Computed values

Formula  Space group  System  Theory  Volume [Å³/atom]  measured
zinc-blende SiGe  F-43m  at 3 GPa  PET-OMat-S (machine-learned potential)  21.1  -
CaOsS3  I4/mcm  -  BLYP  20.7  -
AgMg  R-3m  -  SevenNet-0 (machine-learned potential)  19.0  AgMg (Pm-3m): volume = 18.00 Å³/atom (diffraction)
GePb  F-43m  +0.8% uniaxial strain along [111]  PET-OMAD-S (machine-learned potential)  31.7  -
CoCrGe2  P21  -  PET-OMat-S (machine-learned potential)  13.2  -
Cd7S5Se2  R3m  -1.5% biaxial strain in the (0001) plane  Stillinger-Weber (force field)  25.1  -
C4HfMoSi2  P3m1  -3% biaxial strain in the (0001) plane  DFT-PBE  12.0  -
BeGeAs2  R3m  -  DFT-PBE  20.4  -
rock-salt stannous selenide  -  -  LAK  29.4  volume = 27.27 Å³/atom (diffraction)
CuAu-ordered GaAs0.5Sb0.5  P-4m2  +1.5% uniaxial strain along [001]  DFT-PBE  26.9  -
KLaO6Ti2  Pmm2  -  SevenNet-0 (machine-learned potential)  12.4  -
double perovskite barium yttrium niobate  -  +1.5% biaxial strain in the (110) plane  DFT-r2SCAN  15.4  unstrained Ba2YNbO6 (Fm-3m): volume = 14.99 Å³/atom (diffraction)
ordered Cd0.5Hg0.5S0.5Te0.5  R3m  -  DFT (LDA)  28.7  -
Sb  I41/amd  -  DFT (LDA)  27.7  Sb (R-3m): volume = 29.99 Å³/atom (78 K, diffraction)
C15 Au2Bi  -  -  DFT-PBE  22.0  volume = 20.87 Å³/atom (diffraction)
tetragonal silicon(IV) sulfide  -  -1.5% biaxial strain in the (001) plane  DFT-r2SCAN  22.0  unstrained SiS2 (I-42d): volume = 21.34 Å³/atom (diffraction)
AlO6Y3  Cm  at 4 GPa  DFT-PBE  13.8  -
ordered SrZr0.5Ti0.5O3  Pmm2  at 2 GPa  DFT-r2SCAN  13.1  -
CuPt  Cmmm  -  MACE-MPA-0 (machine-learned potential)  14.2  -
TaNbN2  Pmm2  -  DFT-PBEsol  10.7  -
PtGe (platinum monogermanide)  F-43m  -  DFT-PBE  22.3  PtGe (Pnma): volume = 16.08 Å³/atom (diffraction)
B2 HfRu  Pm-3m  -  DFT-PBEsol  16.4  volume = 16.90 Å³/atom (diffraction)
CoNi4Si10  I4/m  at 10 GPa  DFT-r2SCAN  12.1  -
ordered ZnS0.2Se0.8  R3m  -0.5% biaxial strain in the (0001) plane  WC  21.6  -
ordered Ga0.8Al0.2P0.4As0.6  R3m  -1% biaxial strain in the (0001) plane  DFT (LDA)  20.9  -
ordered In0.5Ga1.5O3  R3  +2% biaxial strain in the (0001) plane  DFT-PBEsol  10.7  -
C5CrHf2Ti2  R-3m  -2% biaxial strain in the (0001) plane  DFT-PBEsol  10.2  -
CHf4N2  I4/mmm  -  PET-MAD-S 1.6 (machine-learned potential)  13.5  -
ordered Mg0.5Zn0.5O  Cm  -  PET-OMat-S (machine-learned potential)  12.3  -
NiSi  Fm-3m  -  GFN1-xTB (tight binding)  14.5  NiSi (Pnma): volume = 12.10 Å³/atom (diffraction)
Cu2ScTi  P4/mmm  -  DFT-PBEsol  15.3  -
ordered Ge0.125Si0.875  P-43m  -  DFT-PBE  20.8  -